crystal, space group, theory, average volume per atom [Å3/atom], measured
Mg2SiO4, P-3m1, PBEsol, 10.5, "Mg2SiO4 (Pnma): volume 10.37 Å³/atom (295 K, diffraction)"
γ2′-CdAu, -, PBEsol, 18.2, volume 18.27 Å³/atom (diffraction)